formula, space group, system, experimental value, theory, remark, result
AsP3O4F4, P1, -, -, HSE06+D3(BJ), -, computed VBM–CBM gap 5.13 eV
BiSbV2O8, P2, +1.5% biaxial strain in the (100) plane, -, r2SCAN meta-GGA, -, lattice parameter along the a axis 5.278 Å; unit cell dimension b 5.718 Å; lattice parameter c 6.661 Å; crystal density 4.676 g/cc; average nearest-neighbor distance ⟨d_NN⟩ 1.765 Å; minimum first-shell distance around V 1.673 Å
γ-MoC, P-6m2, -, -, r2SCAN meta-GGA, -, K_0 362 GPa
Sn3Si4Ge2C3, Cm, -, -, SevenNet-l3i5 (machine-learned potential), -, volume per atom 18.3 Å³/atom
GaKPH, P3m1, -, -, DFT-LDA, -, computed direct band gap 1.824 eV
NaKSe, P4/nmm, -, -, HSE06 hybrid DFT, -, computed direct band gap 3.022 eV
AuSrSi, P63/mmc, -, -, TM, -, volume per atom 24.0 Å³/atom
wurtzite CdS, -, +1% uniaxial strain along [0001], "CdS (F-43m): highest zone-centre phonon 246 cm⁻¹ (film, 4.1 nm, 100 K, in situ resonant Raman)", AM05, without LO-TO splitting, maximum zone-center phonon frequency (no LO-TO splitting) 290 cm⁻¹
CuSrLiCl6, P312, -, -, TM, doubtful: it includes the strain energy of another functional's geometry, ΔH_f -1.45 eV per atom
K3H2F, Immm, at 1.5 GPa, -, DFT (PBEsol), -, minimum optical phonon frequency ω_min at the Γ point (imaginary modes negative) 103.7 cm⁻¹; average ε_∞ 2.577; long-wavelength index of refraction (isotropic average) 1.605
Cs4Sr4P2BiAs, I4mm, -, -, mBEEF, -, electron effective mass m* 0.27 mₑ
CaSbO2Cl, P21/m, -, -, PET-MAD-S 1.6 (machine-learned potential), -, volume per atom 19.2 Å³/atom
AlGa2InSb4, P3m1, -, -, r²SCAN+D3(BJ), -, volume per atom 30.1 Å³/atom
Ru6Ge2Si, P-6, -, -, HSE06 hybrid DFT, -, volume per atom 13.7 Å³/atom
Ca2ZnY, P4mm, -, -, TPSS, -, ΔH_f -0.10 eV per atom
SnMgO3, Pnma, -, -, r²SCAN+rVV10, -, ΔH_f -2.32 eV per atom
RhV2C, R-3m, -, -, DFT (PBEsol), -, elastic stiffness coefficient c13 151.5 GPa; elastic stiffness coefficient c33 499.4 GPa; elastic stiffness coefficient c44 89.30 GPa; direction-averaged Drude plasma frequency 5.201 eV; in-plane Drude plasma frequency 6.024 eV; ω_p ∥ c 2.924 eV
zinc-blende GaAs, F-43m, +4.5% shear strain between [001] and [110], "unstrained GaAs (sphalerite, F-43m): band gap 1.43 eV (at Γ)", N12-SX, -, computed VBM–CBM gap 1.18 eV
CuRhTe4, P2/m, +0.8% uniaxial strain along [100], -, r2SCAN meta-GGA, -, volume per atom 26.0 Å³/atom
W5Ti2, R-3m, -, -, EAM (force field), -, K_0 220 GPa
In3MgBa, I-4m2, -1% biaxial strain in the (001) plane, -, vdW-DF-C09, -, volume per atom 28.5 Å³/atom
Fe2Si, P-3m1, -, -, WC, -, density of states within about 0.2 eV of the Fermi energy 0.559 states/eV per atom; electron spin polarization in an energy window around E_F 58.50 %; maximum local spin moment 2.513 μ_B
W3Te4, P63/m, on the lattice of Nb3Te4, -, r2SCAN meta-GGA, -, average nearest-neighbor distance ⟨d_NN⟩ 2.756 Å; average W-site bond length (8 nearest neighbors) 2.858 Å
antiperovskite GaCr3N, Pm-3m, -, -, r2SCAN meta-GGA, -, volume per atom 11.0 Å³/atom